Ga2In2As3Sb [R3m], Hg at the Ga position (Hg_Ga) (site 2 of 2), 1 in 8 by DFT (PBEsol) (remark: doubtful) => theoretical gap between filled and empty levels 0.000 eV
Sb2SeTe2 [R3m] by HSE06@PBE => theoretical smallest direct gap 0.249 eV; vs expt.: Sb2SeTe2 (alloy, R-3m): band gap 0.24 eV (300 K, infrared transmission)
CSi5N8 [I-4], neutral Si-on-C antisite (Si_C), 56-atom cell by DFT (PBEsol) => theoretical widest gap near the Fermi level 2.474 eV, theoretical gap between filled and empty levels 2.474 eV
ordered Hf0.5Zr0.5O2 [P21/c], neutral vacant O site (Va_O) (next to 1 Hf and 2 Zr), 36-atom cell, from the pure elements by DFT (PBEsol) => formation energy 7.0 eV